## triclinic AuAgF5 (P-1)
SG4 results
remark: doubtful: it includes the strain energy of another functional's geometry
formation energy: -1.01 eV per atom

## monoclinic CsNaZn3O4 (Cm)
LDA results
remark: doubtful: it includes the strain energy of another functional's geometry
formation energy: -1.80 eV per atom

## hexagonal ZrHfCrC (P-6m2)
MS0 results
remark: doubtful: it includes the strain energy of another functional's geometry
formation energy: -0.02 eV per atom

## orthorhombic CaNiSi2 (Cmmm)
TM results
formation energy: -0.60 eV per atom

## tetragonal Hf2MoPt (P4/mmm)
rSCAN results
formation energy: -0.70 eV per atom

## SnTe2 (P63mc)
HSE06 results
remark: doubtful: it includes the strain energy of another functional's geometry
formation energy: -0.11 eV per atom

## orthorhombic YGa (Cmcm)
optB88-vdW results
formation energy: -0.70 eV per atom
measured: formation enthalpy -140 kJ/mol (powder, high-temperature direct synthesis calorimetry)

## orthorhombic FeRuN4 (P2_12_12)
r²SCAN results
remark: doubtful
formation energy: 0.26 eV per atom

## rhombohedral V4C3 (R-3m)
HSE06 results
formation energy: -0.65 eV per atom

## monoclinic CsTaN2O8 (C2/m)
HSE06 results
formation energy: -0.91 eV per atom

## MgCd2Sn3O6 (P4mm)
r2SCAN+rVV10 results
formation energy: -1.37 eV per atom

## Ru3Cu2Al5 (P2/m)
LAK results
remark: doubtful: it includes the strain energy of another functional's geometry
formation energy: -0.65 eV per atom

## Sc5Pt4Sn (P4/mmm)
HSE06 results
remark: doubtful: it includes the strain energy of another functional's geometry
formation energy: -1.22 eV per atom

## monoclinic K3Ba6SbP2O3 (C2/m)
r²SCAN results
formation energy: -1.63 eV per atom

## trigonal Mn6CN2 (P-31m)
LDA results
remark: doubtful: it relaxed to a cell whose proportions differ from the given one's by over 8%
formation energy: -0.40 eV per atom

## Cu4SnO5 (I4/m)
SOGGA results
formation energy: -0.69 eV per atom

## hexagonal Nb4PbGaC2 (P-6m2)
PBEsol results
formation energy: -0.49 eV per atom

## tetragonal Mn3AuN (P-4m2)
HSE06 results
remark: doubtful: it includes the strain energy of another functional's geometry
formation energy: -0.24 eV per atom

## monoclinic InSb3S3Te3 (Pm)
HSE06+D3(BJ) results
remark: doubtful: it includes the strain energy of another functional's geometry
formation energy: -0.25 eV per atom

## cubic ZrFeCo4 (F-43m)
HSE06 results
remark: doubtful: it includes the strain energy of another functional's geometry
formation energy: -0.15 eV per atom

## monoclinic C3H5ClN2S (P2_1/c)
r2SCAN+D3(BJ) results
formation energy: -0.17 eV per atom

## triclinic Mn2Pt3Ni3 (P1)
PET-OMat-S (machine-learned potential) results
remark: doubtful
formation energy: -0.07 eV per atom

## C10H6Cl2AuI4N2 (P-1)
r²SCAN results
remark: doubtful: it includes the strain energy of another functional's geometry
formation energy: 0.00 eV per atom

## tetragonal ZnSnSb2 (I-42d)
r2SCAN+SOC results
remark: doubtful: it includes the strain energy of another functional's geometry
formation energy: -0.11 eV per atom

## trigonal HfTaZr (P3m1)
vdW-DF3-opt2 results
remark: doubtful: it includes the strain energy of another functional's geometry
formation energy: 0.12 eV per atom

## trigonal Ti3TaZn2C2 (P3m1)
GAM results
formation energy: -0.21 eV per atom

## triclinic C6H6Br2As2O (P-1)
LDA results
remark: doubtful: it includes the strain energy of another functional's geometry
formation energy: -0.01 eV per atom

## orthorhombic ordered Zr3Co2Si1.5Ge1.5 (Amm2)
SevenNet-0 (machine-learned potential) results
formation energy: -0.82 eV per atom

## Fe3Pt4In (Pmmm)
PBEsol results
formation energy: -0.23 eV per atom

## Ca3SeTe2 (P-3m1)
rSCAN results
remark: doubtful: it includes the strain energy of another functional's geometry
formation energy: -2.01 eV per atom

## trigonal Ge3Sn8C (P3m1)
r²SCAN results
formation energy: 0.31 eV per atom

## tetragonal ScAuPb5 (P4/mmm)
PET-OMAD-S (machine-learned potential) results
formation energy: -0.04 eV per atom